MgZnTe$_{2}$ (P-4m2), -4.5% isotropic strain within the (001) plane; DFT-HSE06; calculated minimum vertical band gap 2.533 eV
rutile GeO$_{2}$, +0.5% isotropic strain within the (001) plane; DFT-PBE; calculated minimum vertical band gap 1.570 eV [expt.: unstrained GeO2 (rutile, P42/mnm): band gap 4.68 eV (10 K, optical absorption)]
AlBAs2 (R3m), +0.8% biaxial strain in the (0001) plane; DFT-HSE06; calculated minimum vertical band gap 1.259 eV
Ga2AlN3 (I-4m2); DFT-PBE; calculated minimum vertical band gap 2.455 eV [expt.: Ga2AlN3 (alloy, P63mc): band gap 4.09 eV (film, photoluminescence peak)]
AlH3 (R-3c), at 20 GPa; revPBE+D3(BJ); calculated minimum vertical band gap 3.725 eV [expt.: AlH3 (R-3c) at ambient pressure: optical gap 3.72 eV (powder, UV-vis diffuse reflectance absorption edge)]
2H-SnS2 (P-3m1), -3% biaxial strain in the (0001) plane, other dimensions held; GW (G₀W₀@PBEsol); calculated minimum vertical band gap 2.620 eV [expt.: unstrained SnS2 (CdI2 type, P-3m1): smallest direct gap 2.88 eV (single crystal, forbidden direct transitions, optical absorption)]
Zr2N2S (P-3m1); HSE03; calculated minimum vertical band gap 2.419 eV
chalcopyrite Ga2PAs (I-42d); DFT-HSE06; calculated minimum vertical band gap 2.130 eV [expt.: GaP0.5As0.5 (alloy, F-43m): smallest direct gap 2.04 eV (polycrystal, 1e+17 carriers per cm³, 300 K, electroreflectance)]
AlB2N3 (I-4m2), +0.8% biaxial strain in the (001) plane; PBE0@PBE; calculated minimum vertical band gap 5.604 eV
AlAs, P = 2 GPa; DFT-HSE06; calculated minimum vertical band gap 3.039 eV [expt.: AlAs (zincblende, F-43m) at ambient pressure: smallest direct gap 3.03 eV (300 K, excitonic gap, high impurity content, photoluminescence)]
GeSi$_{3}$ (P-4m2), +1.2% isotropic strain within the (110) plane; GW (G₀W₀@LDA); calculated minimum vertical band gap 1.089 eV
3R-AgInO$_{2}$, +3.6% isotropic strain within the (0001) plane; HSE06@PBE; calculated minimum vertical band gap 2.481 eV [expt.: unstrained AgInO2 (3-layer polytype, R-3m): smallest direct gap 3.0 eV (powder, diffuse reflectance)]